Calculated properties

## TiMnSb (titanium manganese antimonide) (P4/nmm)
LDA results
remark: without LO-TO splitting
top optical phonon: 313 cm⁻¹

## intermetallic LaYCo (Immm)
HSE06 results
remark: without LO-TO splitting
top optical phonon: 181 cm⁻¹

## W₃MoS₃Se₅ (P3m1), (0001)-plane biaxial strain: -1%
rVV10 results
remark: without LO-TO splitting
top optical phonon: 399 cm⁻¹

## 4H-ZnS (P63mc)
r2SCAN results
remark: without LO-TO splitting
top optical phonon: 340 cm⁻¹
experiment: ZnS (F-43m): highest zone-centre phonon = 276.9 cm⁻¹ (inelastic neutron scattering at room temperature)

## V₃C₂Si (P6₃/mmc)
PBEsol results
remark: without LO-TO splitting
top optical phonon: 711 cm⁻¹

## Bi2SO6 (Ccce)
MACE-MPA-0 (machine-learned potential) results
remark: without LO-TO splitting
top optical phonon: 1048 cm⁻¹

## KRb₃Ag₄Se₄ (potassium rubidium silver selenide) (I4mm), +1.8% shear deformation between [001] and [110]
HSE06 results
remark: without LO-TO splitting
top optical phonon: 138 cm⁻¹

## Sc2InAlN4 (R-3m), +0.75% biaxial strain in the (0001) plane
PBEsol results
remark: without LO-TO splitting
top optical phonon: 662 cm⁻¹

## HfWC (P31m)
PBEsol results
remark: without LO-TO splitting
top optical phonon: 685 cm⁻¹

## K4SiGeP4 (I222), +2% uniaxial strain along [001]
r2SCAN results
remark: without LO-TO splitting
top optical phonon: 445 cm⁻¹

## PbCdSe₂ (lead cadmium selenide) (R3̄m), uniaxially strained by +1% along [0001]
PBEsol results
remark: without LO-TO splitting
top optical phonon: 152 cm⁻¹

## intermetallic TaV₅Rh₂ (P4̄m2)
MACE-MPA-0 (machine-learned potential) results
remark: without LO-TO splitting
top optical phonon: 250 cm⁻¹

## intermetallic Pd₂AgSn (Fm3̄m)
MACE-MPA-0 (machine-learned potential) results
remark: without LO-TO splitting
top optical phonon: 137 cm⁻¹

## Ta₂Nb₄C₃N₃ (P3m1)
PBEsol results
remark: without LO-TO splitting
top optical phonon: 735 cm⁻¹

## In₄As₂PSb (I4̄), (001)-plane biaxial strain: +2%
PET-MAD-S 1.6 (machine-learned potential) results
remark: without LO-TO splitting
top optical phonon: 286 cm⁻¹

## Y2Zn2Te (P-6m2)
PBEsol results
remark: without LO-TO splitting
top optical phonon: 222 cm⁻¹

## Cs₃Au₃P₂ (cesium gold phosphide) (R3̄m), uniaxially strained by +2.25% along [112̄0]
rev-vdW-DF2 results
remark: without LO-TO splitting
top optical phonon: 303 cm⁻¹

## intermetallic Zr₃Ga₅ (Pmmm)
PET-MAD-S 1.6 (machine-learned potential) results
remark: without LO-TO splitting
top optical phonon: 243 cm⁻¹

## quaternary Heusler MnCoNiSn, (001)-plane biaxial strain: +1%
PBEsol results
remark: without LO-TO splitting
top optical phonon: 236 cm⁻¹

## CaMg (Pm-3m), on the lattice of CaZn
HSE12s results
remark: without LO-TO splitting
top optical phonon: 261 cm⁻¹

## CsTlK2I4 (P2/m)
LDA results
remark: without LO-TO splitting
top optical phonon: 133 cm⁻¹

## Sc3Zr2TiCo6 (Cmmm), -2.4% biaxial strain in the (001) plane
r2SCAN results
remark: doubtful; without LO-TO splitting
top optical phonon: 285 cm⁻¹

## intermetallic Rh₅Ni (P4/mmm), pressure: 4 GPa
r2SCAN results
remark: without LO-TO splitting
top optical phonon: 264 cm⁻¹

## AgInTe₂O₈ (C2/m), (001)-plane biaxial strain: +3%, cell clamped out of plane
HSE06 results
remark: without LO-TO splitting
top optical phonon: 863 cm⁻¹